Calculated properties

* Li6ZnGeSi2Te2Se8 [C2], start: r²SCAN: G₀W₀@r2SCAN G0W0-corrected r2SCAN minimum direct band gap 3.46 eV, Eg,dir − Eg (G0W0 on r2SCAN) 0.12 eV
* K2WO4 [C2/m], start: r²SCAN: G₀W₀@r2SCAN G0W0-corrected r2SCAN minimum direct band gap 7.55 eV, Eg,dir − Eg (G0W0 on r2SCAN) 0.22 eV
* Zr3GeO8 [I-42m], start: r²SCAN: G₀W₀@r2SCAN G0W0-corrected r2SCAN minimum direct band gap 6.35 eV, Eg,dir − Eg (G0W0 on r2SCAN) 0.21 eV
* YTaO4 (yttrium orthotantalate) [I41/amd]: G₀W₀@r2SCAN G0W0-corrected r2SCAN minimum direct band gap 6.73 eV, Eg,dir − Eg (G0W0 on r2SCAN) 0.00 eV [experimental value: YTaO4 (C2/c): band gap 5.0 eV (transmittance)]
* Zn2AuScO4 [P-3m1], start: r²SCAN: G₀W₀@r2SCAN G0W0-corrected r2SCAN minimum direct band gap 3.55 eV, Eg,dir − Eg (G0W0 on r2SCAN) 1.12 eV
* ε-lutetium sesquisulfide: G₀W₀@r2SCAN G0W0-corrected r2SCAN minimum direct band gap 4.43 eV, Eg,dir − Eg (G0W0 on r2SCAN) 0.36 eV
* chalcopyrite lithium gallium ditelluride, start: r²SCAN: G₀W₀@r2SCAN G0W0-corrected r2SCAN minimum direct band gap 3.04 eV, Eg,dir − Eg (G0W0 on r2SCAN) 0.09 eV [experimental value: band gap 2.41 eV]
* orthorhombic zinc germanium dinitride, start: r²SCAN: G₀W₀@r2SCAN G0W0-corrected r2SCAN minimum direct band gap 3.45 eV, Eg,dir − Eg (G0W0 on r2SCAN) 0.00 eV [experimental value: band gap 3.3 eV (orthorhombic)]
* MgGa2GeP4 [I-42m], start: r²SCAN: G₀W₀@r2SCAN G0W0-corrected r2SCAN minimum direct band gap 2.38 eV, Eg,dir − Eg (G0W0 on r2SCAN) 0.00 eV
* TlScSiSeS3 [P21], start: r²SCAN: G₀W₀@r2SCAN G0W0-corrected r2SCAN minimum direct band gap 3.56 eV, Eg,dir − Eg (G0W0 on r2SCAN) 0.08 eV
* Mg3V2O8 [Cmce]: G₀W₀@r2SCAN G0W0-corrected r2SCAN minimum direct band gap 5.87 eV, Eg,dir − Eg (G0W0 on r2SCAN) 0.00 eV [experimental value: optical gap 3.85 eV (fundamental absorption boundary, optical absorption)]
* MgB2C2 [Cmce]: G₀W₀@r2SCAN G0W0-corrected r2SCAN minimum direct band gap 2.07 eV, Eg,dir − Eg (G0W0 on r2SCAN) 0.05 eV